[PBE0] SnNb2O6 in C2/c, on the r2SCAN structure: theoretical E_g = 3.21 eV; vs experimental value: band gap = 2.3 eV
[B3LYP] Sr2CdGe2OS6 in P-421m: theoretical E_g = 3.68 eV; vs experimental value: band gap = 2.95 eV (tetragonal)
[r²SCAN0] orthoferrosilite (ferrous metasilicate): theoretical E_g = 4.32 eV
[HSE06+D3] SrGa2O4 (strontium gallate) in P21/c: theoretical E_g = 5.03 eV; vs experimental value: SrGa2O4 (phase not stated): optical gap = 4.7 eV (optical absorption)
[HSEsol] CsYTe3O8 in R-3: theoretical E_g = 4.63 eV
[CAM-B3LYP] Sr2SnS3F2 in Pnma, single point on the r2SCAN geometry: theoretical E_g = 6.03 eV; vs experimental value: Sr2SnS3F2 (orthorhombic): band gap = 3.06 eV
[PBE0] NiPS3 (nickel thiophosphate) in C2/m: theoretical E_g = 3.79 eV; vs experimental value: optical gap = 1.6 eV (monoclinic)
[r²SCANh] tetragonal CsAuBr3 perovskite in I4/mmm: theoretical E_g = 1.23 eV; vs experimental value: optical gap = 1.6 eV (distorted perovskite, optical reflectivity)
[QSGW with the vertex] greenockite (cadmium sulphide), structure from r2SCAN with the rVV10 vdW correction: theoretical E_g = 2.70 eV; vs experimental value: band gap = 2.42 eV (bulk)
[vdW-DF3-opt2] YAB (yttrium aluminum borate) in R32: theoretical E_g = 5.42 eV; vs experimental value: optical gap = 7.5 eV (ultraviolet transmission cutoff)
[r²SCAN0] cubic boron antimonide: theoretical E_g = 1.92 eV
[HSEsol] Ba4Ga4SnSe12 in P-421c: theoretical E_g = 2.41 eV; vs experimental value: band gap = 2.16 eV (tetragonal)
[HISS] kamiokite (Fe2Mo3O8), r2SCAN+U relaxed structure: theoretical E_g = 2.95 eV; vs experimental value: band gap = 1.0 eV (polar hexagonal A2Mo3O8 (kamiokite type), single crystal, optical transmittance)
[optB86b-vdW] orthorhombic beryllium silicon nitride: theoretical E_g = 5.15 eV
[HSE06] BaMnO3 in P63mc: theoretical E_g = 3.97 eV
[vdW-DF-cx] cubic silicon diarsenide: theoretical E_g = 0.00 eV